Task: estimate the r2SCAN result for the (110) face of CoGa2Al6 (space group Immm) (13.5 Å thick film).
Answer: electronic density of states near the Fermi level (within about 0.2 eV) 0.215 states/eV per atom

Q: What does HSE06 give for neutral titanium on the ruthenium site (next to 1 Ga, 6 Ru and 7 Ti) in Ti2Ru3Ga (space group P-3m1) (36-atom supercell, referenced to the pure elements) (remark: doubtful: it includes the strain energy of another functional's geometry)?
A: The energy of formation is 1.39 eV.

Measurements on undoped HoVO4 (I41/amd) find a band gap of 3.79 eV (optical absorption).
Task: estimate the HSE06 result for a neutral Ho vacancy in HoVO4 (space group I41/amd) (36-atom cell).
Answer: calculated widest band gap in the vicinity of the Fermi level 1.072 eV, calculated HOMO-LUMO energy gap ΔE_HL 0.458 eV, M_tot per cell 23 μ_B and largest local magnetic moment (spin contribution) 4.410 μ_B

Task: estimate the r2SCAN result for the (010) surface of HfZrVN3 (space group Imm2) (8.9 Å film) (remark: doubtful).
Answer: electron spin polarization in an energy window around E_F 0.06 %

Q: What does PBEsol give for palladium replacing copper in L12 Au3Cu (1 out of 8)?
A: The electronic density of states near the Fermi level (within about 0.4 eV) is 0.303 states/eV per atom.

Task: estimate the PBEsol result for the (100) face of IrZn8 (space group I4/mmm) (8.1 Å thick film).
Answer: electronic density of states near the Fermi level (within about 0.2 eV) 0.320 states/eV per atom

Q: What does HSE06 give for a neutral vacant rubidium site in Rb2TeO4 (space group I4/mmm) (35-atom supercell, referenced to the pure elements) (remark: doubtful: it includes the strain energy of another functional's geometry)?
A: The energy of formation is 4.96 eV.

Q: What does PBEsol give for antimony replacing phosphorus in SrRhPF (space group P4/nmm) (1 out of 8)?
A: The electronic density of states near the Fermi level (within about 0.4 eV) is 0.439 states/eV per atom.